Computed values

Q: What does LDA give for WMoS4 in Cm?
A: The theoretical band-gap energy is 0.76 eV.
In the lab, WMoS4 (alloy, P63/mmc) shows a band gap of 1.4 eV (photoluminescence at ambient conditions).

Task: estimate the HSEsol result for Hg2Zn3S5 in R3m.
Answer: theoretical band-gap energy 1.25 eV

Task: estimate the r2SCAN result for the (10-10) surface plane of In5GaN6 in P31m (slab thickness = 15.6 Å).
Answer: theoretical band-gap energy 0.54 eV

Q: What does r2SCAN give for the (110) surface plane of RbNaTiF6 in F-43m (slab thickness = 12.0 Å)?
A: The theoretical band-gap energy is 4.83 eV.

Q: What does GLLB-SC give for rutile-type silicon(IV) oxide?
A: The theoretical band-gap energy is 8.24 eV.
Experimentally, it has an optical gap of 8.75 eV (single crystal, 290 K, optical absorption threshold).

Task: estimate the PBE result for an isolated sheet of vanadium(IV) sulfide in P-3m1 (1L nanosheet).
Answer: theoretical band-gap energy 0.00 eV

Q: What does HSE06 give for the (100) surface plane of LaTeF in P4/nmm (slab thickness = 8.5 Å)?
A: The theoretical band-gap energy is 2.30 eV.

Task: estimate the PBE0@PBE result for Sn3GeSi2N8 in Pm.
Answer: theoretical band-gap energy 3.18 eV

Task: estimate the r2SCAN result for monoclinic gallia.
Answer: theoretical band-gap energy 2.92 eV
When it is measured, the band gap is 4.8 eV (approximate).

Q: What does SCAN give for a (110) surface slab of cadmium monoxide (around 14 Å in thickness)?
A: The theoretical band-gap energy is 0.46 eV.

Task: estimate the PBE0 result for YScSi2O7 in C2.
Answer: theoretical band-gap energy 7.65 eV

Q: What does HSE06@PBE give for InAl2N3 in P3m1?
A: The theoretical band-gap energy is 2.19 eV.

Q: What does PBE0@PBE give for the (110) surface plane of rock-salt strontium monoselenide in Fm-3m (slab thickness = 6.6 Å)?
A: The theoretical band-gap energy is 2.68 eV.
In experiments on bulk SrSe (NaCl type, Fm-3m), the optical gap is 3.73 eV (300 K, absorption edge).

Q: What does RPBE give for C40 vanadium disilicide?
A: The theoretical band-gap energy is 0.00 eV.
In experiments on VSi2 (P6222), the band gap is 0 eV (a metal, no gap).

Q: What does HSE06@PBE give for the (100) surface plane of matlockite (PbFCl) (slab thickness = 10.0 Å)?
A: The theoretical band-gap energy is 4.48 eV.
In experiments on bulk PbFCl (P4/nmm), the band gap is 5.2 eV (single crystal, reflection spectroscopy).

Task: estimate the LDA result for HfZr2N3 in I4/mmm.
Answer: theoretical band-gap energy 0.00 eV

Task: estimate the PBE result for CdMg2O3 in Cm.
Answer: theoretical band-gap energy 1.44 eV

Task: estimate the GW (G0W0 from PBE) result for NaLiIn2Te4 in I422.
Answer: theoretical band-gap energy 1.13 eV

Task: estimate the LDA result for the (010) surface plane of SnGe3Se2Te2 in Cm (slab thickness = 6.2 Å).
Answer: theoretical band-gap energy 0.55 eV

Q: What does PBE give for the (101) surface plane of ScV4N5 in P4/mmm (slab thickness = 5.6 Å)?
A: The theoretical band-gap energy is 0.00 eV.

Task: estimate the HSE06@PBE result for spinel CdRh2O4.
Answer: theoretical band-gap energy 2.46 eV

Task: estimate the PBE+D4 result for the (100) surface of InAg3 in I4/mmm (4.2 Å film).
Answer: theoretical band-gap energy 0.00 eV

Q: What does HSE06@PBE give for an isolated sheet of BiSbSTe2?
A: The theoretical band-gap energy is 1.25 eV.

Q: What does HSE06 give for ZnCdSn2O6 in R3?
A: The theoretical band-gap energy is 2.99 eV.

Task: estimate the revPBE+D3 result for Hg5Se2Te3 in Imm2.
Answer: theoretical band-gap energy 0.00 eV

Q: What does PBE+D3 give for the (11-20) surface plane of GaAl4P2Sb3 in R3m (slab thickness = 4.2 Å)?
A: The theoretical band-gap energy is 1.61 eV.

Task: estimate the HSE06 result for the (100) surface plane of GaAl2PAs2 in Imm2 (slab thickness = 8.0 Å).
Answer: theoretical band-gap energy 1.97 eV

Task: estimate the HSE06@PBE result for the (110) surface plane of CsKTe3 in Cmc21 (slab thickness = 13.9 Å).
Answer: theoretical band-gap energy 1.25 eV

Task: estimate the PBE result for the (11-20) surface plane of FeNi in P-6m2 (slab thickness = 5.0 Å).
Answer: theoretical band-gap energy 0.00 eV

Q: What does r2SCAN+rVV10 give for the (110) surface plane of ScGaAl2P4 in P4/mmm (slab thickness = 12.9 Å)?
A: The theoretical band-gap energy is 0.00 eV.

Task: estimate the vdW-DF-cx result for Mo2WSn6 in C222 (remark: doubtful: the gap is so narrow that the bands may be crossed or inverted).
Answer: theoretical band-gap energy 0.11 eV

Task: estimate the LDA result for aluminium arsenide.
Answer: theoretical band-gap energy 1.39 eV
Experiment gives it a band gap of 2.17 eV (298 K).